Calculated properties

Q: What does DFT-PBE give for HfO7Sr3Ti (space group I4mm) (uniaxial strain ∥ [001]: -0.75%)?
A: The calculated band gap is 1.89 eV.

Task: estimate the DFT-PBE result for Dy3Co6Si2 (space group Im-3m).
Answer: volume 15.0 Å³ per atom

Task: estimate the DFT-PBEsol result for CaCdHg6S8 (space group P-42m).
Answer: hole mass (harmonic mean over directions) 0.161 m_e

Task: estimate the DFT-PBE result for BaLi2S2 (space group P-3m1).
Answer: calculated smallest direct gap 3.060 eV

Q: What does rSCAN give for InN3ScY (space group Imm2) (remark: doubtful: it includes the strain energy of another functional's geometry)?
A: The energy relative to the C2/m order with 71% unlike pairs is -13.95 meV/atom.

Q: What does DFT-PBE give for Hg3Ni4Sn3 (space group P2/m) (-1.5% biaxial strain parallel to (001))?
A: The longest distance from Ni to its first shell of neighbours is 3.041 Å and the strain normal to the (001) plane is 1.976 %.

Q: What does DFT-PBE give for K6MnNa3Sb4 (space group P63/mmc)?
A: The volume is 34.6 Å³ per atom.

Q: What does revPBE give for CoRh (space group Cmcm) (remark: not the ground state)?
A: The density of states within about 0.2 eV of the Fermi level is 1.387 states/eV per atom, the mean Fermi velocity is 2.198 10⁵ m/s, the spin polarisation near the Fermi level is 7.94 % and the largest spin moment on one atom is 1.825 μB.

Q: What does PBE+rVV10L give for S3SeSnTa (space group P3m1) (remark: doubtful: it includes the strain energy of another functional's geometry)?
A: The formation energy is -0.67 eV per atom.

Experimentally, SrCoO3 (Pm-3m) has a saturation moment per atom of 0.5 μB (cubic perovskite).
Task: estimate the rSCAN result for cubic perovskite SrCoO3 (space group Pm-3m).
Answer: net magnetic moment 0.53 μB per atom

Experimentally, FeNaO2 (β, Pna21) has an ordered moment of 4.2 μB (for Fe, 290 K).
Q: What does DFT-r2SCAN give for FeNaO2 (space group C2/m)?
A: The largest spin moment on one atom is 4.055 μB.

Q: What does DFT-PBEsol give for AgAuNi2 (space group Pmm2) (uniaxial strain ∥ [100]: -1%)?
A: The net magnetic moment is 0.16 μB per atom.

Experiment gives AlAsO4 (P3121) a formation enthalpy of -1431.1 kJ/mol (298.15 K).
Q: What does DFT-r2SCAN give for AlAsO4 (space group I-4)?
A: The formation energy is -2.17 eV per atom.

Q: What does GFN1-xTB (tight binding) give for ordered W0.5Mo0.5SSe (space group P-6m2) (-3% biaxial strain parallel to (0001)) (remark: doubtful: it relaxed to a cell whose proportions differ from the given one's by over 8%)?
A: The lowest optical phonon at the zone centre (negative if imaginary) is 28.39 cm⁻¹.

Q: What does DFT-PBE give for Cd2F6Pb (space group I4/mmm)?
A: The hole mass (harmonic mean over directions) is 3.785 m_e.

Q: What does HSE06@PBE give for MoS4Sn (space group P-6m2) (external pressure of 0.5 GPa)?
A: The calculated band gap is 0.42 eV.

Task: estimate the DFT-PBE result for MnSe (space group P63/mmc) (remark: not the ground state).
Answer: net magnetic moment 1.96 μB per atom

Task: estimate the MS2 result for LaScO3 (space group R-3c) (on the lattice of LaLuO3).
Answer: hole mass (harmonic mean over directions) 0.901 m_e

Q: What does DFT-r2SCAN give for cubic BaO3Ti (space group Pm-3m)?
A: The lowest optical phonon at the zone centre (negative if imaginary) is -227.2 cm⁻¹.

Q: What does SevenNet-l3i5 (machine-learned potential) give for naquite (FeSi) (+1.6% biaxial strain parallel to (001))?
A: The lowest optical phonon at the zone centre (negative if imaginary) is 139.2 cm⁻¹.

Task: estimate the DFT-PBEsol result for CoCu9Pt2 (space group P4/mmm).
Answer: volume 12.0 Å³ per atom

Q: What does rev-vdW-DF2 give for CdPbSe2 (space group R3m) (remark: doubtful)?
A: The mean electron effective mass is 0.26 electron masses.

Q: What does DFT-r2SCAN give for Pt (space group Im-3m)?
A: The density of states within about 0.2 eV of the Fermi level is 0.913 states/eV per atom and the mean Fermi velocity is 7.353 10⁵ m/s.

Task: estimate the DFT-PBE result for GaInN3Y (space group C2/m) (with the lattice vectors of YInAlN3).
Answer: mean electron effective mass 0.13 electron masses